cotunnite-type CaH2(010), 5.4-Å-thick slab by HSE06@PBE -> conduction band minimum below the vacuum level 0.9 eV
ZrO2 (Pca21), (100) surface, 13.1 Å film by PBE (remark: doubtful: the cells may differ in a second way, such as a distortion that only some of them made, so their differences needn't come from the stated change) -> conduction band minimum below the vacuum level 3.6 eV; vs expt.: ZrO2 (phase not stated): electron affinity 2.07 eV
MgZn5O6 (magnesium zinc oxide) (P31m), (10-10) facet, 4.9-Å-thick slab by PBE+D3(BJ) -> conduction band minimum below the vacuum level 4.3 eV
Al4InGaSe6 (aluminum indium gallium selenide), ultrathin sheet by PBEsol (remark: doubtful) -> conduction band minimum below the vacuum level 3.9 eV
CdI2 (cadmium iodide), ultrathin sheet by revTPSS -> conduction band minimum below the vacuum level 3.8 eV
WAlN2 (P3m1), (11-20) surface, 5.9 Å film by PBEsol -> conduction band minimum below the vacuum level 3.6 eV
vacancy-ordered double perovskite Cs2TeCl6 (Fm-3m), (111) surface, 6.2 Å film by PBE -> conduction band minimum below the vacuum level 3.3 eV
ScCuTe2 (scandium copper telluride) (P3m1), (11-20) facet, 8.5-Å-thick slab by HSE03 -> conduction band minimum below the vacuum level 3.7 eV
Bi4S3Te3 (C2/m), sheet, 2 layers by PBE+D3(BJ) -> conduction band minimum below the vacuum level 5.0 eV
AlIn2As2Sb(010) (Imm2), 4.3-Å-thick slab by LDA -> conduction band minimum below the vacuum level 4.0 eV
MoWS2Se2 (Pm), ultrathin sheet, layer count 2 by r2SCAN (remark: doubtful) -> conduction band minimum below the vacuum level 5.0 eV
zinc-blende ZnS(110), 11.4-Å-thick slab by PBEsol -> conduction band minimum below the vacuum level 3.7 eV; vs expt.: electron affinity 3.8 eV ((110) face, photoemission ionisation energy minus band gap)